Simulation summary

DFT (PBE) run on Hg6Si2O7, sheet, +2.4% uniaxial strain along the shortest lattice vector finished: in-plane strain perpendicular to the loading direction = -0.874 %
DFT-LDA run on BaAl2TiO6 (R32) (remark: without LO-TO splitting) finished: highest phonon wavenumber at q = 0 (without LO–TO splitting) = 806 1/cm
DFT-LDA run on InAlS3 (Cm) finished: calculated electronic band gap = 0.97 eV
DFT-LDA run on ordered Si0.5Sn0.5 (P3m1) (remark: doubtful) finished: electron effective mass = 0.15 m0
DFT (PBE) run on NiI2, sheet finished: EA = 4.87 eV
r2SCAN+rVV10 run on AgNO3 (R-3c) finished: DOS near EF (about ±0.2 eV) = 1.043 states/eV per atom
DFT (PBE) run on delta-WN (P-6m2), +2% (0001) biaxial strain finished: atomic volume = 10.6 A^3/atom [measured: unstrained WN (P-6m2): volume = 10.23 Å³/atom (diffraction)]
DFT (PBEsol) run on LiCa3MgB3N6 (R-3m), +1.2% (0001) biaxial strain finished: atomic volume = 12.0 A^3/atom
PET-OMAD-S (machine-learned potential) run on Zr2HfNb2N5 (R3m) finished: elastic modulus C44 = 196.1 GPa
DFT (PBEsol) run on ScYN2 (P4/mmm) finished: enthalpy of formation = -1.87 eV atom⁻¹
DFT (PBE) run on AuCuCd2Pb2 (F222) finished: DOS near EF (about ±0.2 eV) = 0.350 states/eV per atom
PBEsol0 run on zinc-blende CdSe (F-43m) finished: calculated electronic band gap = 1.80 eV [measured: band gap = 1.7 eV (zincblende, 300 K)]
r2SCAN meta-GGA run on TiReS4 (P-6m2) finished: magnetic moment = 0.12 Bohr magnetons per atom
DFT (PBE) run on Hf (Fm-3m) (remark: doubtful) finished: Fermi-surface average of vF = 4.481 10⁵ m/s
DFT (PBEsol) run on Os (P63/mmc) finished: a = 2.730 Å, lattice constant c = 4.311 Å, density = 22.71 g/cm³, avg. NN distance rNN = 2.670 Å [measured: a = 2.734, c = 4.32 Å (hcp), density = 22.61 g/cm³ (hexagonal)]
r2SCAN meta-GGA run on CoNiAl2 (P2_1), under an applied pressure of 3 GPa finished: distance from aluminum to the furthest atom in its first coordination sphere = 2.857 Å, (V − V0)/V0 = -1.644 %
DFT-LDA run on fcc Pt finished: atomic volume = 14.7 A^3/atom [measured: volume = 15.09 Å³/atom (diffraction)]
DFT (PBE) run on Ta (Im-3m) finished: DOS near EF (about ±0.2 eV) = 1.354 states/eV per atom, Fermi-surface average of vF = 5.875 10⁵ m/s
SevenNet-l3i5 (machine-learned potential) run on Ca2SiCO6 (R32), -1.2% biaxial strain in the (0001) plane finished: strain-induced change in total energy = 1.852 meV/atom, mean in-plane stress (negative in compression) = -1.837 GPa
DFT (PBEsol) run on HfTiN (Cmmm), -3% biaxial strain parallel to (100), zero out-of-plane strain finished: calculated electronic band gap = 0.00 eV
DFT (PBEsol) run on ordered WS0.5Se1.5, sheet (remark: doubtful) finished: EA = 3.72 eV
DFT-LDA run on anti-CdCl2-type Cs2O (R-3m), +2.4% (0001) biaxial strain (remark: without LO-TO splitting) finished: highest phonon wavenumber at q = 0 (without LO–TO splitting) = 305 1/cm
r2SCAN0 run on ordered PbZr0.5Ti0.5O3 (P4mm) finished: calculated minimum direct band gap = 5.068 eV
DFT (PBE) run on LaCdGa (P-6m2) finished: DOS near EF (about ±0.2 eV) = 0.846 states/eV per atom, Fermi-surface average of vF = 3.718 10⁵ m/s
DFT-LDA run on L10 NiFe (P4/mmm), +1% uniaxial strain along [100] finished: magnetic moment = 1.63 Bohr magnetons per atom [measured: unstrained NiFe (alloy, Fm-3m): saturation moment per atom = 1.64 μB (magnetic induction)]
r2SCAN meta-GGA run on ordered Na0.5Li0.5TaO3 (P4/mmm) finished: atomic volume = 12.3 A^3/atom
PET-OMAD-S (machine-learned potential) run on TlSe-type In0.5Ga0.5Se, -4.5% (100) biaxial strain finished: strain-induced change in total energy = 23.90 meV/atom, mean in-plane stress (negative in compression) = -3.672 GPa
DFT (PBEsol) run on WFeCo3Cu3 (P-4m2) finished: magnetic moment = 0.52 Bohr magnetons per atom
RPBE run on MnCoS (F-43m), under an applied pressure of 6 GPa finished: magnetic moment = 1.33 Bohr magnetons per atom
rev-vdW-DF2 run on CrPtTe4 (P2/m), under an applied pressure of 4 GPa finished: magnetic moment = 0.46 Bohr magnetons per atom
DFT (PBE) run on Y2ScAlO6 (Fm-3m), under an applied pressure of 20 GPa finished: atomic volume = 10.5 A^3/atom
DFT (PBE) run on hexagonal BaVSe3 (P63/mmc), no spin finished: DOS near EF (about ±0.2 eV) = 0.990 states/eV per atom, ΔE with respect to the FM-initialized state = 118.3 meV per V atom